Computed values

Within r2SCAN meta-GGA, a neutral copper-site vacancy in tetragonal Ag$_5$Cu (P4/mmm) (cell size N$_{atoms}$ = 24) is found to have an electronic DOS in a window of about ±0.4 eV centered on the Fermi energy of 0.269 states/eV per atom.
Within DFT (PBEsol), tetragonal Sc$_2$Mn$_2$CSi$_2$ (I4/mmm) is found to have an electronic DOS in a window of about ±0.4 eV centered on the Fermi energy of 0.798 states/eV per atom, an electron spin polarization in an energy window around E$_F$ of -2.67 % and a largest on-site spin moment of 0.500 μ_B.
Within WC, a neutral titanium-on-tantalum antisite defect (site 2 of 3) in orthorhombic Ta$_2$TiC$_3$ (Pmmm) (cell size N$_{atoms}$ = 48) is found to have an electronic DOS in a window of about ±0.4 eV centered on the Fermi energy of 0.309 states/eV per atom.
A neutral titanium-site vacancy in triclinic Ti$_2$V$_8$GeSi$_5$ (P1) (cell size N$_{atoms}$ = 32) was studied in DFT (PBEsol) (remark: doubtful: it relaxed to a cell whose proportions differ from the given one's by over 8%), where its electronic DOS in a window of about ±0.4 eV centered on the Fermi energy equals 0.796 states/eV per atom.
Within vdW-DF3-opt1, tetragonal VW$_2$MoSi$_8$ (P4/mmm) is found to have an electronic DOS in a window of about ±0.4 eV centered on the Fermi energy of 0.237 states/eV per atom.
Gold incorporated on the palladium sublattice (10-fold site) in monoclinic Ti$_3$Co$_2$Pd$_2$As$_4$ (Pm) (site fraction 1/6) was studied in MS1, where its electronic DOS in a window of about ±0.4 eV centered on the Fermi energy equals 0.577 states/eV per atom.
cubic quadruple perovskite LaMn$_7$O$_{12}$ was studied in DFT (PBEsol), where its electronic DOS in a window of about ±0.4 eV centered on the Fermi energy equals 0.458 states/eV per atom, its electron spin polarization in an energy window around E$_F$ equals -24.15 % and its largest on-site spin moment equals 3.430 μ_B. As measured, LaMn7O12 (C2/m) has an ordered moment of 3.86 μB (for Mn, the largest, on the A-site manganese, at 1.5 K, by neutron diffraction, on a powder).
Within r2SCAN meta-GGA, a neutral aluminum-on-carbon antisite defect (next to 6 Ti) in rhombohedral HfTi$_4$Al$_2$C$_3$ (R-3m) (cell size N$_{atoms}$ = 40) is found to have an electronic DOS in a window of about ±0.4 eV centered on the Fermi energy of 0.360 states/eV per atom.
Molybdenum incorporated on the silicon sublattice in Cr3Si-type Nb$_3$Si (site fraction 1/8) was studied in HSEsol, where its electronic DOS in a window of about ±0.4 eV centered on the Fermi energy equals 0.725 states/eV per atom.
Within r2SCAN meta-GGA, indium incorporated on the ruthenium sublattice in orthorhombic RuN$_2$ (Pnnm) (site fraction 1/8) is found to have an electronic DOS in a window of about ±0.4 eV centered on the Fermi energy of 0.319 states/eV per atom.
Within DFT (PBEsol), monoclinic Na$_5$GaGe$_2$ (P2$_1$/m) is found to have an electronic DOS in a window of about ±0.4 eV centered on the Fermi energy of 0.180 states/eV per atom.
Within SCAN, magnesium incorporated on the titanium sublattice in trigonal Ag$_2$Ti$_2$HfS$_6$ (P-31m) (25% Mg substitution) is found to have an electronic DOS in a window of about ±0.4 eV centered on the Fermi energy of 0.445 states/eV per atom.
Within AM05, orthorhombic HfTiTa$_2$Si$_2$ (Fmm2) is found to have an electronic DOS in a window of about ±0.4 eV centered on the Fermi energy of 0.541 states/eV per atom.
Within HSE06+D3(BJ), bismuth incorporated on the selenium sublattice (site 6 of 9) in triclinic Ti$_2$Sn$_3$SSe$_9$ (P1) (site fraction 1/18) is found to have an electronic DOS in a window of about ±0.4 eV centered on the Fermi energy of 0.100 states/eV per atom.
Silicon incorporated on the aluminum sublattice (site 3 of 5) in tetragonal Sr$_2$MgAl$_7$ (P-4m2) (site fraction 1/28) was studied in r2SCAN meta-GGA, where its electronic DOS in a window of about ±0.4 eV centered on the Fermi energy equals 0.241 states/eV per atom.
A neutral tantalum-site vacancy (next to 12 Ta and 2 Zn) in tetragonal Ta$_8$Zn (I4/mmm) (cell size N$_{atoms}$ = 27) was studied in DFT (PBEsol), where its electronic DOS in a window of about ±0.4 eV centered on the Fermi energy equals 1.017 states/eV per atom.
Within DFT-LDA, silver incorporated on the platinum sublattice in tetragonal MoPtPdNi (P4mm) (site fraction 1/8) is found to have an electronic DOS in a window of about ±0.4 eV centered on the Fermi energy of 0.883 states/eV per atom.
Iron incorporated on the manganese sublattice in tetragonal CrMnAs (P4/nmm) (site fraction 1/8) was studied in r2SCAN meta-GGA, where its electronic DOS in a window of about ±0.4 eV centered on the Fermi energy equals 0.633 states/eV per atom, its electron spin polarization in an energy window around E$_F$ equals -2.90 %, its total spin moment m$_s$ of the cell equals 0.594 μ_B and its largest on-site spin moment equals 3.546 μ_B.
Within DFT (PBEsol), iron incorporated on the iridium sublattice (next to 6 Sn and 3 U) in hexagonal UIrSn (P-62m) (11.1% Fe substitution) is found to have an electronic DOS in a window of about ±0.4 eV centered on the Fermi energy of 1.870 states/eV per atom, an electron spin polarization in an energy window around E$_F$ of 75.68 %, a total spin moment m$_s$ of the cell of 17.91 μ_B and a largest on-site spin moment of 1.823 μ_B.
rhombohedral Pd$_2$Se$_3$ (R-3c) was studied in HSE06 hybrid DFT, where its electronic DOS in a window of about ±0.4 eV centered on the Fermi energy equals 0.389 states/eV per atom.
Within HSE06 hybrid DFT, neutral interstitial magnesium in rhombohedral Mg$_4$Au$_2$In (R-3m) (cell size N$_{atoms}$ = 28) is found to have an electronic DOS in a window of about ±0.4 eV centered on the Fermi energy of 0.264 states/eV per atom.
tetragonal Ca$_2$Zn$_4$AlGe$_3$ (P-4m2) was studied in r2SCAN+SOC, where its electronic DOS in a window of about ±0.4 eV centered on the Fermi energy equals 0.176 states/eV per atom.
The neutral hydrogen interstitial in tetragonal Mg$_9$InSn$_2$ (P4/mmm) (cell size N$_{atoms}$ = 24) was studied in r2SCAN+SOC (remark: doubtful), where its electronic DOS in a window of about ±0.4 eV centered on the Fermi energy equals 0.318 states/eV per atom.
tetragonal Sr$_2$Pt$_4$PdGa$_3$ (P-4m2) was studied in DFT-LDA, where its electronic DOS in a window of about ±0.4 eV centered on the Fermi energy equals 0.443 states/eV per atom.
Ni substituting for Rh in La6RhCo (R-3) (1 in 4) was studied in HSE06 hybrid DFT, where its electronic DOS in a window of about ±0.4 eV centered on the Fermi energy equals 0.908 states/eV per atom.
Au substituting for Co in Ta3Co (Pm-3n) (1 in 8) was studied in HSE06 hybrid DFT, where its electronic DOS in a window of about ±0.4 eV centered on the Fermi energy equals 0.572 states/eV per atom.
cubic Zr$_6$BiSb (Pm-3) was studied in HSE06 hybrid DFT, where its electronic DOS in a window of about ±0.4 eV centered on the Fermi energy equals 1.073 states/eV per atom.
Within HSE06 hybrid DFT, bromine incorporated on the selenium sublattice in tetragonal La$_5$GaSe$_4$ (I4/m) (site fraction 1/12) is found to have an electronic DOS in a window of about ±0.4 eV centered on the Fermi energy of 0.374 states/eV per atom.
Phosphorus incorporated on the selenium sublattice (site 1 of 3) in triclinic Nb$_2$W$_2$S$_5$Se$_3$ (P1) (site fraction 1/6) was studied in rVV10, where its electronic DOS in a window of about ±0.4 eV centered on the Fermi energy equals 0.564 states/eV per atom.
Cadmium incorporated on the zinc sublattice in trigonal BaZn$_2$Bi$_2$ (P-3m1) (site fraction 1/12) was studied in DFT (PBEsol), where its electronic DOS in a window of about ±0.4 eV centered on the Fermi energy equals 0.113 states/eV per atom.
Within DFT (PBEsol), the neutral nitrogen interstitial in tetragonal Ca$_3$LaSn$_{12}$ (P4/mmm) (cell size N$_{atoms}$ = 32) is found to have an electronic DOS in a window of about ±0.4 eV centered on the Fermi energy of 0.453 states/eV per atom.
Scandium incorporated on the hafnium sublattice in cubic HfAuCu$_4$ (F-43m) (site fraction 1/4) was studied in r2SCAN+SOC, where its electronic DOS in a window of about ±0.4 eV centered on the Fermi energy equals 0.425 states/eV per atom.